DFT results

DFT-PBEsol gives MnCoNi2 in Pmmm a density of 9.014 g/cm³, a mean distance to the nearest neighbour of 2.438 Å, a lattice constant a of 2.462 Å, a lattice constant b of 3.503 Å, a lattice constant c of 4.940 Å and a mean distance from the Co site to its 12 nearest neighbours of 2.461 Å.
DFT-PBE predicts that gold indium antimonide (Au$_3$In$_3$Sb$_2$) in Pmm2, No. 25 has a formation energy of -0.06 eV per atom.
MACE-MPA-0 (machine-learned potential) gives Mg2SiGeN4 in Pc a volume of 11.5 Å³ per atom.
DFT-PBE gives lead tin titanium oxide (Pb$_2$SnTiO$_6$) in P4/mmm, No. 123 a hole mass (harmonic mean over directions) of 0.486 m_e.
PET-MAD-S 1.6 (machine-learned potential) gives Zr$_2$N$_2$O in P2$_1$/m, No. 11 (-1.5% isotropic strain within the (001) plane) an energy relative to the unstrained cell of 7.595 meV/atom and a mean in-plane stress, positive in tension of -6.450 GPa.
HSE03 gives HfVN2F2 in Pm a magnetic moment of 0.17 μB per atom.
MACE-MPA-0 (machine-learned potential) gives iron nickel silicide (Fe$_3$Ni$_3$Si$_2$) in Pmmm, No. 47 (+2% isotropic strain within the (100) plane) a volume of 11.3 Å³ per atom.
PET-OMat-S (machine-learned potential) gives ZnS in P63mc (started as P63mc (form 1)) a formation energy of -0.82 eV per atom. As measured, ZnS (zinc blende, F-43m) has a formation enthalpy of -49.2 kcal/mol (298 K).
DFT-PBE gives hafnium zirconium niobium nitride (Hf$_2$ZrNb$_2$N$_5$) in Immm, No. 71 (+0.75% isotropic strain within the (001) plane) (remark: doubtful: the k-mesh, or the interpolation on it, may be too coarse) a density of states within about 0.2 eV of the Fermi level of 0.452 states/eV per atom.
DFT-PBE gives VNbCB in R3m, No. 160 a mean Fermi velocity of 3.613 10⁵ m/s.
HSEsol predicts that Al2PAs in R3m has a calculated smallest direct gap of 2.864 eV.
DFT (LDA) predicts that cubic ZrO2 in Fm-3m (remark: without LO-TO splitting) has a highest zone-center phonon of 587 cm⁻¹. When ZrO2 (monoclinic, P21/c) is measured, the highest zone-centre phonon is 753 cm⁻¹ (powder, Raman spectroscopy).
GW (G₀W₀@PBE) gives Tl$_2$As$_2$SnS$_6$ in P-3, No. 147 a calculated band gap of 1.68 eV. Experimentally, Tl2As2SnS6 (P-3) has a band gap of 1.68 eV (powder, diffuse reflectance).
DFT-PBEsol predicts that WC in Cmcm (-3.6% uniaxial strain along [100], other dimensions held) has a density of states within about 0.2 eV of the Fermi level of 0.395 states/eV per atom, a mean Fermi velocity of 7.666 10⁵ m/s, an energy relative to the unstrained cell of 33.42 meV/atom and a uniaxial stress, positive in tension of -26.98 GPa.
revTPSS predicts that Pb2ZrTiO6 in P4mm has a formation energy of -2.41 eV per atom.
DFT-PBEsol gives strontium zirconium ruthenium oxide (Sr$_3$ZrRuO$_7$) in I4mm, No. 107 (at 4 GPa) (remark: doubtful: a missing or small moment may come from starting with too little spin, or none) a density of states within about 0.4 eV of the Fermi level of 0.346 states/eV per atom, a spin polarisation near the Fermi level of -1.62 % and a largest spin moment on one atom of 0.208 μB.